First-principles data

- monoclinic Sn2Ge3S2Se3 (space group Cm): TASK calculated width of the largest electronic gap close to E_F 0.325 eV, calculated gap between the highest occupied and lowest unoccupied levels 0.325 eV
- TaCo3 (space group P63/mmc), (10-10) surface, 8.8 Å film: GGA-PBEsol electron work function 4.53 eV
- tetragonal CoNiCu3 (space group I4mm), (110) slab, 3.5 Å thick: r2SCAN+rVV10 electron work function 4.81 eV
- trigonal Pt3Cu2 (space group P-3m1), (10-10) slab, 9.4 Å thick: BEEF-vdW average DOS within approximately ±0.2 eV of the Fermi level 0.913 states/eV per atom
- orthorhombic Al2VO5 (space group Cmcm), (010) slab, 9.3 Å thick: r2SCAN+D3(BJ)-ATM calculated band gap 0.00 eV
- tetragonal Pd5Au2Sb (space group I4/mmm), (100) slab, 4.1 Å thick: GGA-PBEsol (remark: doubtful) average DOS within approximately ±0.2 eV of the Fermi level 0.588 states/eV per atom
- monoclinic In2Sn2BiSb (space group Pm): rVV10 calculated band gap 0.00 eV
- hexagonal NbNi3 (space group P63/mmc), (0001) slab, 6.4 Å thick: GGA-PBEsol specific surface energy 2.40 J/m2
- tetragonal TaMo (space group P4mm), (110) slab, 9.0 Å thick: r²SCAN mean nearest-neighbor separation 2.690 angstrom, height difference between the highest and lowest nuclei in the film 6.753 angstrom, minimum nearest-neighbour distance 2.635 angstrom
- tetragonal Ti2FeIn (space group P4/mmm): PBEsol+DMFT largest long-lived d-shell local moment in the paramagnetic state 0.252 Bohr magnetons, largest instantaneous d-shell magnetic moment 1.720 Bohr magnetons, quasiparticle mass renormalisation 1.255
- orthorhombic Ca2CoCuN2 (space group Pmmm): HSE calculated width of the largest electronic gap close to E_F 1.400 eV, calculated gap between the highest occupied and lowest unoccupied levels 1.400 eV, largest on-site spin moment 1.737 Bohr magnetons
- triclinic BiSb3P4S4 (space group P1): vdW-DF-cx (remark: doubtful: it includes the strain energy of another functional's geometry) E_f -0.07 eV/atom
- FePt3 (space group P4/mmm), Ag substituting for Pt (site 1 of 2), 1 in 24: PET-OMat-S (machine-learned potential) ΔE_sub 0.72 eV
- In2Ga4Te3S3, I_Te defect (next to 3 Ga) in a sheet, site fraction 1/9: GGA-PBEsol (remark: doubtful) electron work function 4.20 eV
- tetragonal BaIrPtGa2 (space group P4/nmm), (100) slab, 4.4 Å thick: GGA-PBEsol specific surface energy 1.04 J/m2
- orthorhombic VW5Mo6 (space group Immm), neutral vanadium on the molybdenum site (next to 1 V and 7 W), 24-site supercell: GGA-PBEsol average DOS within approximately ±0.4 eV of the Fermi level 0.504 states/eV per atom
- FeRh2Al8, (001) film, about 11 Å thick (on the ordered crystal's own axes), with In for the outermost Al: HSE (remark: doubtful) electron work function 4.44 eV
- monoclinic Hg3Zn2Se5 (space group Cm), Cd_Hg defect (site 2 of 3), site fraction 1/9: MACE-MPA-0+D3(BJ) (machine-learned potential) ΔE_sub -0.78 eV
- RhNiCuGa, (110)-cut slab, ~8 Å thick: HSE calculated band gap 0.00 eV
- monoclinic TaHf2S4Te2 (space group Cm): r2SCAN+rVV10 calculated band gap 0.00 eV
- tI32-BaGe3: r2SCAN+SOC calculated band gap 0.00 eV; vs observed: band gap = 0 eV (a metal, no gap)
- orthorhombic silver(I) nitrate (space group P21212): LMBJ calculated width of the largest electronic gap close to E_F 3.081 eV, calculated gap between the highest occupied and lowest unoccupied levels 3.081 eV
- rhombohedral gold (space group R-3m), (0001) slab, 7.1 Å thick: rev-vdW-DF2 average DOS within approximately ±0.2 eV of the Fermi level 0.330 states/eV per atom
- monoclinic Li5PbNb2O8 (space group P2), near pair: HSE (remark: doubtful: it includes the strain energy of another functional's geometry) pair association energy (negative favors association) -1.959 eV